Simulation summary

BaMgAgGa (R3m), at 6 GPa by PBEsol → cell volume per atom 24 Å³ per atom
AgRbBr3 (I4/m), +2% uniaxial strain along [100] by HSE06 → DOS within ~0.2 eV of E_F 0.164 states/eV per atom
CuAgO2 (P2_1/c), +5.4% shear strain between [100] and [010] by PBEsol → elastic strain energy 4.368 meV per atom, stress in shear 2.271 GPa
Hf2TaB6 (P6/mmm) by r2SCAN → DOS within ~0.2 eV of E_F 0.182 states/eV per atom, arithmetic mean of the Voigt and Reuss shear moduli 235.3 GPa, E_VRH 551.3 GPa, elastic tensor component C11 621.4 GPa, elastic tensor component C12 89.16 GPa, elastic tensor component C13 164.6 GPa
Al10MgO16 (R3m), -0.8% uniaxial strain along [1-100] by PBE0 → calculated band-gap energy 7.4 eV
TlSbF6 (R-3) by HSEsol → calculated E_g^dir 5.497 eV, hole conductivity effective mass (directional harmonic mean) 3.467 m_0
Mn5Zr4Y (P4/mmm) by PBEsol → DOS within ~0.2 eV of E_F 1.225 states/eV per atom, near-E_F spin polarization -64.60 %, maximum local spin moment 1.642 μB
Sn4InNi2Au (P-3m1), +1% biaxial strain in the (11-20) plane, other dimensions held by PBEsol → DOS within ~0.2 eV of E_F 0.425 states/eV per atom, elastic strain energy 2.548 meV per atom, half-trace of the in-plane stress tensor (compression negative) 1.914 GPa
NiOF3 (C2/m) by r²SCAN+rVV10 (remark: doubtful) → magnetization M 0.4 μB/atom
Nb3TaAs2P2 (C2), +3% biaxial strain in the (001) plane by r2SCAN → lattice constant a 4.942 Å, lattice parameter b 11.95 Å, lattice constant c 4.739 Å, mass density 7.966 g cm⁻³, mean nearest-neighbor separation 2.567 Å, minimum distance from P to its nearest neighbors 2.551 Å
GaInPSb (P3m1) by SevenNet-0 (machine-learned potential) → formation enthalpy -0.2 eV atom⁻¹
MnTe2 (C2/m) by LDA → calculated band-gap energy 0.0 eV
Pd2SmLiP2 (P-3m1) by PBEsol → formation enthalpy -1.0 eV atom⁻¹
Cr2La2C3 (C2/m) by r2SCAN → cell volume per atom 15 Å³ per atom
Ti12FeCo3 (C2/m), -1% biaxial strain in the (001) plane by EAM (force field) → cell volume per atom 16 Å³ per atom
HgAg2SiSe4 (I-42m) by SevenNet-0 (machine-learned potential) → cell volume per atom 27 Å³ per atom
NiAg7 (C2/m) by SevenNet-0 (machine-learned potential) → lowest zone-center optical phonon frequency (negative if imaginary) 44.97 cm^-1
CuCe2O4 (I4/mmm) by SevenNet-l3i5 (machine-learned potential) → formation enthalpy -2.7 eV atom⁻¹
CoIr5 (C2/m), spins 120° spiral by rev-vdW-DF2 → magnetization M 0.0 μB/atom
Heusler AlRu2Ti (Fm-3m) by PBEsol+DMFT → largest screened d-shell local moment in the paramagnetic phase 0.092 μB, largest instantaneous d-shell magnetic moment 1.515 μB, m*/m_band 1.129
Cu2LuSi (Cmcm), -1% biaxial strain in the (100) plane by r2SCAN → cell volume per atom 15 Å³ per atom
Ni2MnCo3Fe2 (Cmmm) by LDA (remark: not the ground state; doubtful) → calculated band-gap energy 0.0 eV
In3B3N4P2 (Amm2), at 10 GPa by r²SCAN+D3(BJ) → cell volume per atom 13 Å³ per atom
L21 Ni2MnSb by PET-OMat-S (machine-learned potential) → cell volume per atom 14 Å³ per atom; vs experimental value: volume = 13.50 Å³/atom (diffraction)